{"formula": "WN", "sg": "P6_3/mmc", "xc": "PET-OMAD-S (machine-learned potential)", "average volume per atom [Å³/atom]": 10.0, "expt.": "WN (P-6m2): volume = 10.23 Å³/atom (diffraction)"}
{"formula": "Fe3CoPtNi", "sg": "P4mm", "case": "+1% biaxial strain in the (001) plane", "xc": "SevenNet-l3i5 (machine-learned potential)", "average volume per atom [Å³/atom]": 12.0}
{"formula": "Hg2Cd2O3S", "sg": "P4/mmm", "xc": "MACE-MPA-0 (machine-learned potential)", "average volume per atom [Å³/atom]": 16.5}
{"formula": "SnS2", "sg": "Fd-3m", "xc": "r2SCAN+rVV10", "average volume per atom [Å³/atom]": 23.1}